Computed values

| Crystal | Space group | Case | Functional | Remark | Result | experimental value |
|---|---|---|---|---|---|---|
| ZnGeAs2 | R3m | on the lattice of ZnSnAs2 | HSE06 hybrid DFT | - | electronic density of states near the Fermi level (within about 0.2 eV) 0.077 states/eV per atom | - |
| hexagonal IrRu2 | P-6m2 | - | PBEsol+DMFT | - | largest long-lived d-shell local moment in the paramagnetic state 0.094 Bohr magnetons; maximum short-time (τ = 0) d-shell moment 1.589 Bohr magnetons | - |
| orthorhombic Al2Ru3Ta | Cmmm | - | HSE06 hybrid DFT | - | electronic density of states near the Fermi level (within about 0.2 eV) 0.201 states/eV per atom | - |
| orthorhombic SnZn2AuSr | Imm2 | - | DFT (PBEsol) | without LO-TO splitting | maximum zone-center phonon frequency (no LO-TO splitting) 192 1/cm | - |
| triclinic Cu2BaGeS3Se | P1 | - | r²SCAN0 | - | calculated direct gap E_g,dir 2.804 eV | - |
| Y2CuAgSn | Amm2 | at 6 GPa | DFT (PBEsol) | - | softest optical mode frequency at q = 0 (negative if unstable) 83.68 1/cm | - |
| tetragonal NiPd2RuGe2 | P-4m2 | +1% strain applied along the [001] axis | SOGGA | - | electronic density of states near the Fermi level (within about 0.2 eV) 0.785 states/eV per atom; total energy per atom referenced to zero strain 0.754 meV/atom; uniaxial stress (tension positive) 1.711 GPa | - |
| La4Se3O4 | Amm2 | - | PET-MAD-S 1.6 (machine-learned potential) | - | mean atomic volume 20.9 A^3/atom | volume 21.19 Å³/atom (diffraction) |
| NbAuAg | Cmme | - | r2SCAN meta-GGA | without LO-TO splitting | maximum zone-center phonon frequency (no LO-TO splitting) 244 1/cm | - |
| rhombohedral InAg2 | R3m | - | BEEF-vdW | - | ΔH_f 0.04 eV/atom | - |
| orthorhombic Cu2Ru | Immm | - | DFT (PBEsol) | - | mean atomic volume 12.2 A^3/atom | - |
| rhombohedral AlGa2Y2N5 | R3m | - | HLE16 | - | directionally averaged hole effective mass (harmonic mean) 2.398 m0 | - |
| NaAgYInI6 | R3 | +2% biaxial strain in the (0001) plane | PET-MAD-S 1.6 (machine-learned potential) | without LO-TO splitting | maximum zone-center phonon frequency (no LO-TO splitting) 154 1/cm | - |
| orthorhombic AlIn4P5 | Imm2 | - | PET-OMat-S (machine-learned potential) | - | ΔH_f -0.31 eV/atom | - |
| Sc2Ni2Si | Immm | -2.25% biaxial strain in the (001) plane, other dimensions held | DFT (PBEsol) | - | softest optical mode frequency at q = 0 (negative if unstable) 167.4 1/cm | - |
| orthorhombic GaInScMg | Pmmm | - | AM05 | - | electronic density of states near the Fermi level (within about 0.2 eV) 0.318 states/eV per atom; average electron speed at the Fermi level 7.487 10⁵ m/s | - |